How well do first-principles methods describe Sr2Co(PO4)2 (P21/c)?

Volume: calculated: r2SCAN+U 13.53 Å³/atom | measured: 13.48 Å³/atom (diffraction)